With PBE+D3, we obtain for the (11-20) surface of NaLaOSe (space group R3m) (8.0 Å film) an ionisation energy of 4.34 eV.
Calculations on a (100)-oriented film of Au-Ag compound Au5Ag (about 14 Å thick ({111} on the underlying cubic axes), with Pt for the outermost Au) with PBE yield a ⟨d_NN⟩ of 2.862 Å, a thickness excluding van der Waals radii of 11.71 Å and a first-neighbor distance from a substitutional site to the film's host atoms of 2.837 Å.
Calculations on the (10-10) surface of wurtzite AlN (space group P63mc) (10.8 Å film) with PBEsol+D3(BJ) yield an ionisation energy of 5.69 eV. Measurements on AlN (P63mc) find an ionisation energy of 9.5 eV (air-exposed epitaxial film, unchanged after sputter and anneal, synchrotron ARUPS).
With vdW-DF-cx, we obtain for fcc strontium a mean density of states in a window of roughly ±0.4 eV centred on E_F of 1.069 states/eV per atom, a direction-averaged Drude plasma frequency of 2.413 eV and a direction-averaged ρλ of 32.21 10⁻¹⁶ Ω m².
With LDA, we obtain for the neutral point defect V_H in a sheet of HSi3 (32-atom cell) a thickness excluding van der Waals radii of 10.04 Å, an average outward breathing displacement of the defect's nearest neighbours of 0.054 Å and a displacement d_max of the most displaced host atom of 0.054 Å.
With PBE, we obtain for a (100)-oriented monoclinic niobium(IV) oxide surface (space group C2/m, monoclinic) (12.4 Å film) a ⟨d_NN⟩ of 1.925 Å, a separation of the film's two opposite outermost atomic planes of 11.97 Å and a min. internuclear distance of 1.790 Å.
With LDA, we obtain for a (001)-oriented orthorhombic manganese monophosphide surface (8.8 Å film) a magnetic moment of 0.93 μ_B/atom.
With PBEsol, we obtain for inverse Heusler CoGeMn2 (remark: doubtful) a mean density of states in a window of roughly ±0.4 eV centred on E_F of 0.781 states/eV per atom, a spin polarisation near the Fermi level of 63.20 % and a maximum local spin moment of 2.611 Bohr magnetons.
With SevenNet-l3i5 (machine-learned potential), we obtain for rhombohedral yttrium monoaluminate (space group R32, rhombohedral) an incompressibility of 163 GPa. In experiments on YAlO3 (Pnma), the bulk modulus is 192 GPa (isothermal equation of state from diffraction to 8.8 GPa).
Calculations on trigonal IPZn2 (space group P3m1, trigonal) with PET-OMat-S (machine-learned potential) yield an E_f of -0.36 eV per atom.
With PBE, we obtain for the (11-20) surface of w-BN (space group P63mc) (12.8 Å film) a ⟨d_NN⟩ of 1.527 Å, a separation of the film's two opposite outermost atomic planes of 11.41 Å and a min. internuclear distance of 1.417 Å.
With LAK, we obtain for monoclinic AsNbP (space group Cm, monoclinic) a mean density of states in a window of roughly ±0.4 eV centred on E_F of 0.105 states/eV per atom.
Calculations on the point defect Ge_Al in wurtzite aluminium antimonide (25% Ge) with PBEsol yield a theoretical gap between the highest occupied and lowest unoccupied levels of 0.000 eV.
Calculations on a sheet of alpha-SnO (space group P4/nmm) (1 layer) with PBE+D3(BJ) yield a theoretical band gap of 3.03 eV. When SnO (P4/nmm) is measured, the optical gap is 4.2 eV (nanostructure, 1 layer, electron energy-loss onset).
Calculations on trigonal GeSi5 (space group P3m1, trigonal) with PBE0 yield a theoretical widest band gap in the vicinity of the Fermi level of 1.679 eV and a theoretical gap between the highest occupied and lowest unoccupied levels of 1.679 eV.
With r²SCAN+rVV10, we obtain for the neutral point defect V_O in monoclinic N2OZr2 (space group P21/m, monoclinic) (40-atom cell, from the pure elements) (remark: doubtful) an E_form of 4.95 eV.
With PBE, we obtain for the neutral point defect V_O (site 2 of 4) in triclinic tetralithium orthosilicate (space group P-1, triclinic) (54-atom cell) a displacement d_max of the most displaced host atom of 0.170 Å.
Calculations on a (110)-oriented cubic manganese metal surface (space group Fm-3m, cubic) (8.7 Å film) with PBE (remark: doubtful) yield a mean density of states in a window of roughly ±0.2 eV centred on E_F of 1.536 states/eV per atom.
Calculations on monoclinic BaLa2ZrO6 (barium lanthanum zirconium oxide) (space group P21/c, monoclinic) with PBEsol yield a θ_D from the mean sound velocity of 349.4 K.
Calculations on a (100)-oriented α-potassium hydrogen fluoride surface (space group I4/mcm, tetragonal) (11.2 Å film) with PBE0@PBE yield a theoretical minimum direct band gap of 9.761 eV.
With PBEsol, we obtain for a (001)-oriented monoclinic Cu-Zn compound Cu5Zn2 surface (space group C2/m, monoclinic) (5.8 Å film) a surface energy of 1.72 J m-2.
With PBEsol, we obtain for the point defect H_O in scheelite-type calcium selenate (1 in 16) a theoretical gap between the highest occupied and lowest unoccupied levels of 0.881 eV.
With PBEsol, we obtain for a (11-20)-oriented rhombohedral ordered HgSe0.4Te0.6 surface (space group R3m, rhombohedral) (6.8 Å film) a surface energy of 0.19 J m-2.
With PBEsol, we obtain for the (111) surface of Au (space group Fm-3m) (7.1 Å film) a mean density of states in a window of roughly ±0.2 eV centred on E_F of 0.319 states/eV per atom.